DFT results

## USbS (P4/nmm), (100) surface, 6.0 Å film
PBEsol results
work function: 3.92 eV

## CsK2CdF5 (Immm), neutral Cd vacancy, 36-atom cell
HSE06 results
theoretical widest gap near the Fermi level: 5.942 eV
theoretical gap between filled and empty levels: 0.000 eV
net spin moment of the cell: 2 μB
largest spin moment on one atom: 0.241 μB

## YbZn$_{11}$ (I4$_1$/amd), Au$_{Zn}$ (site 1 of 3), 1 in 22
r2SCAN results
lattice constant a: 10.50 Å
lattice constant c: 6.692 Å
mean distance from the doped site to its 12 nearest neighbours: 2.819 Å
change in volume per atom: 0.677 %

## AgF$_6$Hg (P-1), Hg$_{i}^{×}$, 32-atom cell
HSE06 results
remark: doubtful: the average over energy may be far from the value at the Fermi level itself, and can even change the other way
density of states within about 0.4 eV of the Fermi level: 0.160 states/eV per atom

## Mo$_2$S$_5$Te$_3$W$_2$ (Pm), V$_{Te}^{×}$ (site 2 of 3), 24-atom cell, from the pure elements
rVV10 results
formation energy: 2.33 eV

## Ba$_3$Fe$_2$O$_9$Sc (P-3m1), V$_{Fe}^{×}$, 30-atom cell
HSE06 results
density of states within about 0.4 eV of the Fermi level: 0.046 states/eV per atom
spin polarisation near the Fermi level: -81.07 %
net spin moment of the cell: 12 μB
largest spin moment on one atom: 2.802 μB

## CuGaSr$_2$ (R3m), (11-20) facet, 8.7 Å film
WC results
density of states within about 0.2 eV of the Fermi level: 0.711 states/eV per atom

## CrI$_3$, Ti$_{Cr}$ in a sheet, 1 in 8
HISS results
electron affinity: 4.48 eV

## Cd$_2$HgS$_6$Zn$_3$ (Pm), Cl$_{S}$ (site 4 of 6), 8.33% Cl
HSE06 results
theoretical widest gap near the Fermi level: 1.719 eV
theoretical gap between filled and empty levels: 0.000 eV

## LaPSc (I4/mmm), Zr$_{Sc}$, 10% Zr
r2SCAN results
density of states within about 0.4 eV of the Fermi level: 1.100 states/eV per atom

## PdSe$_6$WZr, Cl$_{Se}$ (site 4 of 6) in a sheet, 1 in 18
r2SCAN results
density of states within about 0.4 eV of the Fermi level: 0.231 states/eV per atom

## C$_2$MoSc (P6$_3$/mmc), (11-20) facet, 4.7 Å film
r2SCAN+rVV10 results
surface energy: 3.06 J/m2

## chalcopyrite Sb$_2$SnZn
r2SCAN results
lattice constant a: 6.308 Å
lattice constant c: 12.68 Å
observed: a = 6.28, c = 12.56 Å (chalcopyrite)

## Ca$_3$GaIr$_2$ (R-3c), Ir$_{i}^{×}$, 24-atom cell
r2SCAN results
largest shift of a host atom: 0.456 Å

## AgIn$_5$Ni$_2$Pd$_2$ (P3m1), (11-20) facet, 4.4 Å film
optPBE-vdW results
density of states within about 0.2 eV of the Fermi level: 0.584 states/eV per atom

## ZrFe6Ge6 (P6/mmm), (10-11) surface, 7.6 Å film
PBEsol results
remark: not the ground state
surface energy: 1.73 J/m2

## Zn3N2 (Ia-3), Ge substituting for N (site 1 of 2), 1 in 16
r2SCAN50 results
theoretical widest gap near the Fermi level: 2.979 eV
theoretical gap between filled and empty levels: 2.979 eV
net spin moment of the cell: 1 μB
largest spin moment on one atom: 0.288 μB
observed: Zn3N2 (Ia-3): optical gap 1.25 eV (film, optical transmission)

## BaCaSr$_4$ (P4/mmm), (110) facet, 6.7 Å film
PBEsol results
remark: doubtful: the cells may differ in a second way, such as a distortion that only some of them made, so their differences needn't come from the stated change
work function: 2.47 eV

## AsCs$_2$MgPPb (Pmm2)
r2SCAN results
density of states within about 0.4 eV of the Fermi level: 0.195 states/eV per atom
energy of mixing from Cs2MgPbP2 and Cs2MgPbAs2 in the P-4m2 structure: 0.237 meV/atom

## CP$_2$Sc$_4$ (Pbam), (010) facet, 10.3 Å film
PBEsol results
work function: 2.90 eV

## As$_2$S$_2$Se (P2$_1$/c), 2D form, 1 layer
LDA results
electron effective mass: 0.68 m_e

## PbSnTe$_2$ (R3m), (11-20) facet, 4.4 Å film
vdW-DF2 results
remark: doubtful: it includes the strain energy of another functional's geometry
surface energy: 0.21 J/m2

## BCo$_2$RuZr (P4/mmm), V$_{Co}^{×}$, 30-atom cell
PBEsol results
density of states within about 0.4 eV of the Fermi level: 0.585 states/eV per atom
spin polarisation near the Fermi level: -14.87 %
net spin moment of the cell: 3.463 μB
largest spin moment on one atom: 0.471 μB

## Al$_3$Ir$_2$PdZr$_3$ (P-62m)
r2SCAN results
reflectance at 589 nm: 56.88 %
refractive index at 589 nm: 3.922
extinction coefficient at 589 nm: 3.486
refractive index at 193 nm: 1.298
extinction coefficient at 193 nm: 2.313

## Ta5GaSi2 (Fmmm)
PBEsol results
density of states within about 0.4 eV of the Fermi level: 0.289 states/eV per atom

## YAu4 (C2/m), (001) surface, 9.4 Å film
HISS results
work function: 4.74 eV

## Cl$_6$KV$_2$ (P-31m)
SevenNet-0 (machine-learned potential) results
shear modulus (Hill average): 7.04 GPa
Young's modulus (Hill average): 18.51 GPa
elastic constant C11: 33.04 GPa
elastic constant C12: 14.23 GPa
elastic constant C13: 11.18 GPa
elastic constant C33: 18.46 GPa

## AsHfPTi (P-6m2), Si$_{As}$ (next to 6 Hf), 25% Si
HSE06 results
density of states within about 0.4 eV of the Fermi level: 0.324 states/eV per atom

## Fe6PtPdNi2 (P4mm), (110) surface, 7.5 Å film
HSEsol results
density of states within about 0.2 eV of the Fermi level: 0.338 states/eV per atom
spin polarisation near the Fermi level: -33.37 %
largest spin moment on one atom: 3.522 μB

## CoV, slab model of the (110) surface, about 10 Å thick
PBEsol results
work function: 4.63 eV

## Sc4TiIn5 (P4/mmm)
PBEsol results
lowest optical phonon at the zone centre (negative if imaginary): 47.56 cm⁻¹

## CdPb$_4$STe$_4$ (C2/m), V$_{Pb}^{×}$ (next to 6 Te), 30-atom cell
LDA results
largest spin moment on one atom: 0.001 μB